compound	symmetry	system	method	bulk elastic modulus [GPa]	observed
Mg3ZnSe4	Pm-3m	-	GGA-PBE	63	-
trigonal AlScYN$_{3}$	P3m1, No. 156	in the YScGaN$_{3}$ lattice	PET-MAD-S 1.6 (machine-learned potential)	167	-
cassiterite (SnO$_{2}$)	-	-	GGA-PBE	173	bulk modulus 212.31 GPa (rutile, 298 K, adiabatic, Hill average from single-crystal constants, ultrasonic pulse)
rhombohedral VNbK$_{6}$Se$_{8}$	R3, No. 146	-	PET-MAD-S 1.6 (machine-learned potential)	18	-
cubic CuSc	Pm$\bar{3}$m, No. 221	in the ScAg lattice	MACE-MPA-0 (machine-learned potential)	44	-
rhombohedral Sb$_{2}$S$_{3}$	R$\bar{3}$m, No. 166	-	vdW-DF-cx	40	Sb2S3 (Pnma): bulk modulus 26.9 GPa (pressure-volume equation of state)
α-Ti	P6$_{3}$/mmc, No. 194	-	GGA-PBEsol	120	bulk modulus 107.7 GPa (293 K)
FeCo4Ni3	P-4m2	-	PET-OMat-S (machine-learned potential)	182	-
cubic PtSi	F$\bar{4}$3m, No. 216	-	PET-OMAD-S (machine-learned potential)	132	-
rhombohedral AlGa$_{2}$ScO$_{6}$	R3, No. 146	-	GGA-PBEsol	208	-
tetragonal NbZrSr$_{2}$O$_{6}$	P4/mmm, No. 123	-	MACE-MPA-0 (machine-learned potential)	159	-
KMgYN2	P-4m2	-	GGA-PBEsol	41	-
trigonal AsI$_{3}$	P$\bar{3}$1m, No. 162	-	PET-OMAD-S+D3(BJ) (machine-learned potential)	18	-
trigonal Hg$_{4}$SeTe$_{3}$	P3m1, No. 156	-	SevenNet-l3i5 (machine-learned potential)	35	-
monoclinic Sn$_{2}$Ag$_{3}$Ni$_{3}$	Pm, No. 6	-	PET-OMat-S (machine-learned potential)	99	-
CdHg2ZnTe4	Pmm2	-	MACE-MPA-0+D3(BJ) (machine-learned potential)	42	-